Computed values

MgLiH3 (No. 161) / r2SCAN / enthalpy of formation: -0.3 eV per atom
Hf3Li2ON4 (No. 71) / r2SCAN / cell volume per atom: 11 Å³ per atom
CaSnO3 (R3c) / HSE06 / calculated minimum direct band gap: 4.16 eV / calculated band gap with SOC: 3.98 eV [expt.: CaSnO3 (orthorhombic perovskite): band gap 4.4 eV]
α-BiI (C2/m) / r²SCAN+rVV10 / cell volume per atom: 40 Å³ per atom [expt.: volume 39.31 Å³/atom (diffraction)]
K3MoOHS4 (Pmn21) / r²SCAN+rVV10 / enthalpy of formation: -1.3 eV per atom
Na2CsAsS4 (No. 121) / r²SCAN+rVV10 / cell volume per atom: 28 Å³ per atom
Tl2TeS2 (Cmc21) / HSE06 with spin-orbit coupling / calculated band gap: 0.7 eV
SbPI6 (R3) / r²SCAN+rVV10 / cell volume per atom: 40 Å³ per atom
LiTiSi (P4/nmm) / PBEsol with the coupling to phonons / Sommerfeld coefficient: 4.43 mJ/(mol K²)
tetragonal KBH4 / HSE06 / calculated band gap: 7.4 eV
β-CdAg2I4 (No. 82) / r²SCAN+rVV10 / magnetization M: 0.0 μB per atom
Ti2Pd2In (P4/mbm) / r²SCAN, from the optical spectrum / intraband plasma frequency: 3.61 eV
Ru2Co2LiP12 (No. 12) / r2SCAN / cell volume per atom: 14 Å³ per atom
Ca5Si2N6 (No. 12) / r2SCAN / enthalpy of formation: -1.3 eV per atom
Au4CaLi2 (No. 139) / PBE / enthalpy of formation: -0.6 eV per atom
ZrLi2Cs2Te4 (No. 12) / r2SCAN / cell volume per atom: 34 Å³ per atom
SnP3 (No. 166) / r²SCAN, from the optical spectrum / intraband plasma frequency: 3.69 eV
ThGeO4 (No. 215) / r2SCAN / magnetization M: 0.0 μB per atom
Sn2PbLi2 (No. 123) / r²SCAN, from the optical spectrum / intraband plasma frequency: 8.23 eV
Pb2PF9 (No. 150) / r²SCAN+rVV10 / enthalpy of formation: -2.7 eV per atom
InAuCa2 (No. 225) / PBE / enthalpy of formation: -0.6 eV per atom
TlGe2SbSe6 (No. 1) / r²SCAN+rVV10 / ρ: 5.54 g/cc / E_hull (compound itself excluded from the hull): 31 meV per atom / crystal binding energy relative to isolated atoms: 3.26 eV per atom
Ga2TiSi (No. 139) / linear response in r²SCAN / electron-phonon coupling constant λ: 0.62
Be2Ir2Pr (No. 70) / r2SCAN / cell volume per atom: 16 Å³ per atom